First-principles data

Formula & Symmetry & Functional & Calculated electronic band gap [eV] & measured \\
\hline
cubic BeCd3S4 & P-43m, no. 215 & HSE06 & 2.80 & - \\
wurtzite GaN & P63mc & DD-r2SCANH with spin-orbit coupling & 3.73 & band gap = 3.4 eV (hexagonal) \\
monoclinic Nb2Ba2O7 & C2/m, no. 12 & r²SCAN & 4.81 & - \\
triclinic Al31Ba16SbO64 & P1, no. 1 & HSE06 & 4.20 & - \\
tetragonal HfSiP & P4/nmm, no. 129 & r2SCAN+rVV10 & 0.00 & - \\
orthorhombic PtLa2O4 & Cmce, no. 64 & HSE06 & 1.95 & - \\
monoclinic Zn15CaSi16As16P16 & C2, no. 5 & r2SCANh & 1.93 & - \\
Sr3MgZn7 & Cmcm & r²SCAN & 0.00 & - \\
chalcopyrite cadmium silicon arsenide & - & HSE06 & 1.51 & band gap = 1.6 eV \\
tetragonal InMg2AgTe4 & I-42m, no. 121 & HSE06 & 2.06 & - \\
tetragonal strontium hafnate & I4/mcm, no. 140 & HSE06 & 5.72 & SrHfO3 (cubic perovskite, Pm-3m): band gap = 6.1 eV \\
orthorhombic Sn4La5 & Pnma, no. 62 & r²SCAN & 0.00 & - \\